First-principles data

Experiment gives SnF4 (I4/mmm) a volume of 13.01 Å³/atom (diffraction). We ran r2SCAN+D3 on tin(IV) fluoride (I4/mmm) and found that its volume is 12.9 Å³/atom.

In experiments on CaMgSiO4 (Pnma), the volume is 12.20 Å³/atom (diffraction). We ran HSE on monticellite (CaMgSiO4) (Pnma) and found that its volume is 12.2 Å³/atom.

In experiments on NaCl (Fm-3m), a = 5.6 Å (single crystal). We ran r2SCAN+D4 on sodium chloride and found that its unit-cell edge length a is 5.589 angstrom.

In experiments on RbF (Fm-3m), the bulk modulus is 26.2 GPa (NaCl structure, 298 K, adiabatic). When rocksalt rubidium fluoride (Fm-3m) is calculated with HSE, the bulk elastic modulus is 27 GPa.

Measurements on LuCoC2 (Amm2) find a = 3.423, b = 4.489, c = 5.992 Å (orthorhombic CeNiC2-type, 298 K, Amm2 setting, single crystal XRD, on the paper's own axes). We ran rev-vdW-DF2 on LuCoC2 (Amm2) and found that its unit-cell edge length a is 3.416 angstrom, its unit-cell edge length b is 4.461 angstrom and its c-axis lattice parameter is 5.924 angstrom.

As measured, K4Nb2S11 (Pca21) has a volume of 25.87 Å³/atom (293 K, diffraction). When K4Nb2S11 (Pca21) is calculated with HSE06+D3, the volume is 24.4 Å³/atom.

Experiment gives TbVO4 (I41/amd) a = 7.177, c = 6.329 Å (diffraction). When zircon terbium vanadate is calculated with optB86b-vdW, the unit-cell edge length a is 7.166 angstrom and the c-axis lattice parameter is 6.299 angstrom.

In the lab, FeTiO3 (R-3) shows a volume of 10.53 Å³/atom (diffraction). When ilmenite FeTiO3 (R-3) is calculated with r²SCAN, the volume is 10.3 Å³/atom.